Simulation summary

wurtzite SiGe (space group P63mc) / PBE / lattice constant a 3.943 Å / lattice constant c 6.512 Å / density 3.815 g/cm³ / mean distance to the nearest neighbour 2.419 Å / mean distance from Ge to its 4 nearest neighbours 2.424 Å
α-Zn3P2, silicon atom occupying a phosphorus lattice site (site 3 of 3), site fraction 1/16 / PBEsol / lattice constant a 7.963 Å / lattice constant c 11.29 Å / mean distance from the doped site to its 6 nearest neighbours 2.423 Å / change in volume per atom 0.035 %
ordered Cd0.5Hg0.5S (space group Pmn21, no. 31) / r2SCAN / lattice constant a 4.189 Å / lattice constant b 7.230 Å / lattice constant c 6.821 Å / density 6.063 g/cm³ / mean distance to the nearest neighbour 2.553 Å / shortest distance between two atoms 2.549 Å
GaBP2 (space group R3m, no. 160) / PBEsol / lattice constant a 3.509 Å / lattice constant c 17.58 Å
Ti2Mo2CN (space group I-4m2, no. 119) / PBEsol / lattice constant a 4.200 Å / lattice constant c 8.419 Å
ordered In0.5Ga0.5N (space group Pmn21, no. 31) / PBEsol / lattice constant a 3.343 Å / lattice constant b 5.880 Å / lattice constant c 5.409 Å / density 6.640 g/cm³ / mean distance to the nearest neighbour 1.989 Å / mean distance from In to its 4 nearest neighbours 2.138 Å
Cu5Al3 (space group C2/m, no. 12) / PBEsol / lattice constant a 10.91 Å / lattice constant b 2.775 Å / lattice constant c 8.647 Å
CrPtSe4 (space group P-3m1, no. 164), bromine atom occupying a selenium lattice site (next to 3 Cr), site fraction 1/16 / rev-vdW-DF2 / lattice constant a 3.695 Å / lattice constant c 10.56 Å / mean distance from the doped site to its 3 nearest neighbours 2.611 Å / change in volume per atom 1.494 %
cubic perovskite ScRh3B / r2SCAN / lattice constant a 4.096 Å; vs expt.: a = 4.08 Å (powder)
Hf4NiP (space group P4/mcc, no. 124) / PBEsol / lattice constant a 6.340 Å / lattice constant c 5.207 Å / density 12.75 g/cm³ / mean distance to the nearest neighbour 2.667 Å / shortest distance between two atoms 2.604 Å
macedonite (PbTiO3), chlorine atom occupying an oxygen lattice site (next to 1 Ti), site fraction 1/18 / PBEsol / lattice constant a 3.867 Å / lattice constant c 4.500 Å / mean distance from the doped site to its nearest neighbour 2.399 Å / change in volume per atom 6.354 %
ordered Cd0.25Zn0.75O (space group Amm2, no. 38) / PBE / lattice constant a 3.350 Å / lattice constant b 8.008 Å / lattice constant c 8.409 Å / density 5.485 g/cm³ / mean distance to the nearest neighbour 2.013 Å / mean distance from Cd to its 4 nearest neighbours 2.200 Å
ordered GaTe0.25Se0.5S0.25 (space group P3m1, no. 156), zinc atom occupying a gallium lattice site (site 3 of 4), site fraction 1/16 / PBE+D3(BJ) / lattice constant a 3.807 Å / lattice constant c 15.95 Å / mean distance from the doped site to its 4 nearest neighbours 2.446 Å / change in volume per atom -1.494 %
RbCOF3 (space group P21/c), Cs substituting for Rb, 1 in 8 / r2SCAN / lattice constant a 5.750 Å / lattice constant b 7.384 Å / lattice constant c 8.941 Å / mean distance from the doped site to its 15 nearest neighbours 3.285 Å / change in volume per atom 2.182 %
WSTe (space group P-6m2, no. 187), arsenic atom occupying a sulfur lattice site, site fraction 1/8 / rev-vdW-DF2 / lattice constant a 3.348 Å / lattice constant c 13.20 Å / mean distance from the doped site to its 3 nearest neighbours 2.579 Å / change in volume per atom -0.217 %
B3 AlAs / PBEsol / lattice constant a 5.681 Å / density 3.692 g/cm³ / mean distance to the nearest neighbour 2.460 Å / mean distance from As to its 4 nearest neighbours 2.460 Å; vs expt.: a = 5.66 Å (zincblende, 291 K), density = 3.7 g/cm³
Se (space group P3121, no. 152) / PBE+D3(BJ) / lattice constant a 4.058 Å / lattice constant c 5.132 Å; vs expt.: a = 4.368, c = 4.958 Å (trigonal chain structure, x-ray diffraction)
wurtzite ZnO, nitrogen atom occupying an oxygen lattice site, site fraction 1/18 / PBE / lattice constant a 3.274 Å / lattice constant c 5.309 Å / mean distance from the doped site to its 4 nearest neighbours 1.956 Å / change in volume per atom -0.025 %
ordered W0.75Mo0.25Se1.75Te0.25 (space group Cm, no. 8), tantalum atom occupying a tungsten lattice site (site 1 of 3), site fraction 1/6 / rVV10 / lattice constant a 27.24 Å / lattice constant b 3.405 Å / lattice constant c 5.884 Å / mean distance from the doped site to its 6 nearest neighbours 2.657 Å / change in volume per atom 0.671 %
CdZnO2 (space group P3m1), Cu substituting for Cd (site 1 of 3), 1 in 9 / PBE / lattice constant a 3.421 Å / lattice constant c 16.97 Å / mean distance from the doped site to its 4 nearest neighbours 1.986 Å / change in volume per atom -2.059 %
β-NaFeO2-type MgSiN2, aluminum atom occupying a silicon lattice site, 12.5% Al-doped / PBEsol / lattice constant a 5.338 Å / lattice constant b 6.475 Å / lattice constant c 5.005 Å / mean distance from the doped site to its 4 nearest neighbours 1.864 Å / change in volume per atom 1.476 %
TiS2, 2D sheet / PBE / lattice constant a 3.341 Å / mean distance to the nearest neighbour 2.449 Å / height between the outermost atoms 3.017 Å / mean distance from S to its 3 nearest neighbours 2.449 Å
BaIr2P2 (space group I4/mmm, no. 139), rubidium atom occupying a barium lattice site, site fraction 1/5 / PBEsol / lattice constant a 3.936 Å / lattice constant c 12.63 Å / mean distance from the doped site to its 20 nearest neighbours 3.610 Å / change in volume per atom 0.774 %
Mn2As, (100) slab, approximately 7 Å thick / PBEsol / lattice constant a 3.555 Å / lattice constant b 6.249 Å / mean distance to the nearest neighbour 2.414 Å / height between the outermost atoms 5.519 Å
WMo2Se6 (space group Cm, no. 8) / PBE+D3(BJ) / lattice constant a 12.83 Å / lattice constant b 3.285 Å / lattice constant c 9.890 Å / density 7.931 g/cm³ / mean distance to the nearest neighbour 2.529 Å / β of the conventional cell 121.4 °
Ti2CN (space group R-3m) / PBEsol / lattice constant a 3.002 Å / lattice constant c 14.76 Å
Sr2RuSnO6 (space group I4/m, no. 87) / PBE (remark: not the ground state) / lattice constant a 5.676 Å / lattice constant c 8.195 Å / density 6.176 g/cm³ / mean distance to the nearest neighbour 2.133 Å / mean distance from Sr to its 8 nearest neighbours 2.705 Å
SrCo2P2 (space group I4/mmm, no. 139), antimony atom occupying a phosphorus lattice site, 25% Sb-doped / PBEsol / lattice constant a 3.841 Å / lattice constant c 11.70 Å / mean distance from the doped site to its 4 nearest neighbours 2.466 Å / change in volume per atom 8.596 %
LiFeP (space group P4/nmm), Sb substituting for P, 25% Sb / PBEsol / lattice constant a 3.740 Å / lattice constant c 6.047 Å / mean distance from the doped site to its 4 nearest neighbours 2.469 Å / change in volume per atom 7.582 %
Ba2ZrSnO6 (space group Fm-3m, no. 225) / PBEsol / lattice constant a 8.301 Å
baddeleyite (ZrO2) / PBEsol / lattice constant a 5.131 Å / lattice constant b 5.215 Å / lattice constant c 5.297 Å / density 5.857 g/cm³ / mean distance to the nearest neighbour 2.084 Å / β of the conventional cell 99.58 °; vs expt.: a = 5.147, b = 5.205, c = 5.319 Å (powder XRD, on the paper's own axes), density = 5.68 g/cm³ (α)
ZrTi2 (space group P-6m2, no. 187) / r2SCAN / lattice constant a 4.733 Å / lattice constant c 2.929 Å / density 5.464 g/cm³ / mean distance to the nearest neighbour 2.798 Å / mean distance from Ti to its 11 nearest neighbours 3.019 Å